DFT results

| formula | space group | case | theory | volume per atom [Å³ per atom] | measured |
|---|---|---|---|---|---|
| V2NiH6 | I4/mmm | - | GGA-PBEsol | 5.9 | - |
| GaMoO2 | P-6m2 | - | r2SCAN meta-GGA | 14.9 | - |
| hexagonal Cu2CoScO5 | P63mc, #186 | - | r2SCAN+U | 11.2 | - |
| orthorhombic GeSiSe4 | P2221, #17 | - | r2SCAN+rVV10 | 26.3 | - |
| CrB-type NbB | - | NM calculation | r2SCAN meta-GGA | 11.4 | NbB (Cmcm): volume = 11.39 Å³/atom (diffraction) |
| tetragonal InAlSe2S | I41/amd, #141 | - | r2SCAN+rVV10 | 22.8 | - |
| Ba2TiSiP4 | Fddd | - | r2SCAN meta-GGA | 26.3 | - |
| monoclinic Hf2TeO6 | P21/c, #14 | - | r2SCAN+rVV10 | 12.5 | - |
| cubic Mn23Si6 | Fm-3m, #225 | - | r2SCAN meta-GGA | 13.3 | - |
| Re2RuZn2P3 | Pmc21 | - | r2SCAN+rVV10 | 13.9 | - |
| monoclinic ScS2 | P2, #3 | - | r2SCAN+rVV10 | 21.9 | - |
| monoclinic AuCrSnTe5 | Pm, #6 | - | r2SCAN+rVV10 | 28.9 | - |
| tetragonal LiCd2GaTe4 | I-42m, #121 | - | r2SCAN+rVV10 | 32.0 | - |
| orthorhombic PbAuInO5 | Ccce, #68 | - | r2SCAN+rVV10 | 12.1 | - |
| Cr2SnO5 | Cc | - | r2SCAN+U+rVV10 | 10.8 | - |
| CuSiO3 | Pbcm | - | r2SCAN+U | 11.7 | CuSiO3 (R-3): volume = 15.50 Å³/atom (diffraction) |
| trigonal Fe2TcO5 | P-3c1, #165 | - | r2SCAN+U | 10.5 | - |
| monoclinic NbAs3O3 | P21, #4 | NM calculation | r2SCAN+rVV10 | 17.1 | - |
| orthorhombic FeAlSb | Ima2, #46 | - | r2SCAN+rVV10 | 16.4 | - |
| tetragonal Ta3Pt4C | P4/nmm, #129 | - | r2SCAN meta-GGA | 14.9 | - |
| monoclinic AgMg2Ga2NOF12 | Cm, #8 | - | r2SCAN meta-GGA | 14.0 | - |
| Ni2O3 | Fdd2 | - | r2SCAN+U | 8.9 | - |
| orthorhombic ZrVZn | Pmma, #51 | - | r2SCAN meta-GGA | 16.7 | - |
| monoclinic Hf2FeP | P21/m, #11 | - | r2SCAN meta-GGA | 16.2 | - |
| orthorhombic GaHfSbO6 | Pnc2, #30 | - | r2SCAN+rVV10 | 11.1 | - |
| Cr2TiCN2 | P-3m1 | - | r2SCAN meta-GGA | 9.2 | - |
| tetragonal SrLa4Ni2N5 | I4/mmm, #139 | - | r2SCAN meta-GGA | 17.5 | - |
| trigonal Mn2Fe2O5 | P3m1, #156 | - | r2SCAN+U+rVV10 | 11.5 | - |
| rhombohedral PbZnO3 | R-3, #148 | - | r2SCAN meta-GGA | 12.3 | - |
| trigonal VMn2 | P-3m1, #164 | - | r2SCAN meta-GGA | 13.9 | - |
| triclinic CaSiO2 | P-1, #2 | - | r2SCAN meta-GGA | 14.7 | - |
| triclinic LiLu(NO3)4 | P1, #1 | - | HSE06 hybrid DFT | 16.5 | - |